MgGd₂Ge₂ (#127), under biaxial strain of +1% in the (100) plane by SevenNet-0 (machine-learned potential) → energy relative to the unstrained cell 1.327 meV/atom, mean in-plane stress, positive in tension 0.908 GPa
ordered RuGe₀.₂₅Si₀.₇₅ (#146) by GGA-PBE → computed band gap 0.18 eV
Sr₂TiMnO₆ (#225) by DFT-LDA → volume 10.9 Å³ per atom
Ga₂AlBP₄ (#6) by GGA-PBEsol → computed smallest direct gap 0.712 eV
LaYCr₂O₆ (#146), +2% axial strain along [0001] at fixed cross-section by GGA-PBE → magnetic moment 0.00 μB per atom
SiCO₄ (#125) by GGA-PBE → electron effective mass 0.28 electron masses
ordered CdS₀.₅Se₀.₅ (#156), +1.5% uniaxial strain parallel to [0001] by GGA-PBEsol → volume 26.4 Å³ per atom
wurtzite GaAs (P63mc), -0.75% uniaxial strain along [11-20] by DFT-LDA → lattice constant a 3.969 Å, lattice constant c 6.551 Å, density 5.403 g/cm³, mean distance to the nearest neighbour 2.430 Å, shortest distance from As to its first shell of neighbours 2.430 Å, longest distance from As to its first shell of neighbours 2.446 Å; vs experimental value: unstrained GaAs (P63mc): a = 3.989, c = 6.564 Å (powder); unstrained GaAs (zincblende, F-43m): density = 5.32 g/cm³ (300 K)